Calculated properties

Q: What does CHGNet 0.3.0 (machine-learned potential) give for Sr2CaMoO6 (Fm-3m) (at 6 GPa)?
A: The mean atomic volume is 13.9 Å³ per atom.
In the lab, Sr2CaMoO6 (P21/c) at ambient pressure shows a volume of 13.79 Å³/atom (diffraction).

Task: estimate the DFT (PBEsol) result for AlB2-type VB₂ (at 16 GPa).
Answer: density of states within about 0.2 eV of the Fermi energy 0.364 states/eV per atom and average vF 5.381 10⁵ m/s

Q: What does DFT (PBEsol) give for SnGe₂O₆ (C2, monoclinic) (+1% isotropic strain within the (010) plane)?
A: The relative change in the (010) interplanar spacing is -0.659 %.

Q: What does DFT-LDA give for Ag₂CuAl (P3m1, trigonal) (ε_[11-20] = +1.6%, uniaxial) (remark: doubtful)?
A: The average vF is 9.092 10⁵ m/s.